{"compound": "zinc-blende ZnS", "space_group": "F4̄3m, cubic", "method": "r²SCANh", "calculated Eg^dir [eV]": 3.37, "mass per unit volume [g cm⁻³]": 4.13, "E_hull (compound itself excluded from the hull) [meV per atom]": -620, "lab value": "band gap 3.54 eV (zincblende, 300 K, direct), density 4.1 g/cm³ (sphalerite)"}
{"compound": "beta-Ga2Se3", "space_group": "Cc", "method": "AMSET (on r²SCAN's bands)", "electron mobility in the cell [cm²/Vs]": 213.6, "μh in the photovoltaic cell [cm²/Vs]": 27.0}
{"compound": "K₂Na₄Co₂O₅", "space_group": "P4₂/mnm, tetragonal", "method": "r²SCAN+rVV10", "cell volume per atom [Å3/atom]": 15.3, "lab value": "volume 15.95 Å³/atom (diffraction)"}
{"compound": "Ni2FeO2(BO3)", "space_group": "Pbam", "method": "r²SCAN+U", "largest atomic magnetic moment [μB]": 3.96, "saturation magnetization [T]": 0.41, "magnetic energy difference ΔE = E_other − EFM (lowest-energy other order) [meV per magnetic atom]": -46}